Computed values

Hf$_{6}$IrCo (I4/mmm) / DFT (r2SCAN) / net magnetization: 0.0 μ_B/atom
CoPd2 (Immm), +0.75% biaxial strain in the (001) plane / DFT-PBEsol / net magnetization: 0.9 μ_B/atom
Pu4BiSb3 (Pm-3m) / v2-sregTM / net magnetization: 2.5 μ_B/atom
Mn$_{8}$Co$_{10}$NiPd (I4/mmm), under biaxial strain of +2.4% in the (001) plane / DFT-PBEsol / net magnetization: 1.7 μ_B/atom
Mn$_{2}$Ga$_{2}$Si (P-3m1), ferromagnetic / DFT-PBEsol / net magnetization: 0.7 μ_B/atom
HfMn$_{3}$Li$_{8}$ (P3m1) / DFT-PBEsol (remark: not the ground state) / net magnetization: 0.9 μ_B/atom
Pt$_{2}$CoAl$_{4}$ (P4/mmm) / DFT (r2SCAN) / net magnetization: 0.2 μ_B/atom
VCd$_{3}$ (Pm-3m), -1.5% [110] uniaxial strain, lateral dimensions fixed / PBEsol+SOC (remark: not the ground state; doubtful: the run may have ended in a false, metastable or unconverged electronic or spin state) / net magnetization: 0.3 μ_B/atom
FeTaTe$_{3}$ (P2$_{1}$/m), AFM, alternating (010) planes / rev-vdW-DF2 / net magnetization: 0.0 μ_B/atom
LaFeO$_{3}$ (Pm-3m) / DFT (LDA) / net magnetization: 0.5 μ_B/atom [observed: LaFeO3 (orthorhombic perovskite, Pnma): saturation moment per atom = 0.0088 μB (single crystal, in a saturating field, weak ferromagnetic moment of canted antiferromagnet)]
L10 NiPt, under biaxial strain of +2.4% in the (100) plane / r2SCAN-L / net magnetization: 0.6 μ_B/atom [observed: unstrained Ni0.5Pt0.5 (alloy, Fm-3m): saturation moment per atom = 0.22 μB (average moment per atom)]
YMnCoGe2 (I-4m2) / DFT-PBEsol / net magnetization: 0.5 μ_B/atom
D019 MoCo$_{3}$ (P6$_{3}$/mmc), uniaxially strained by -3% along [1-100] / DFT (LDA) / net magnetization: 0.1 μ_B/atom
FeCuGe (Cmcm), at the lattice parameters of FeCuSi / DFT (r2SCAN) / net magnetization: 0.0 μ_B/atom
Sr2FeO3Cl (P4/nmm), on the lattice of Ca2FeO3Cl / rev-vdW-DF2 / net magnetization: 0.6 μ_B/atom
RbCrVCl$_{6}$ (P-31c) / DFT-PBEsol / net magnetization: 0.7 μ_B/atom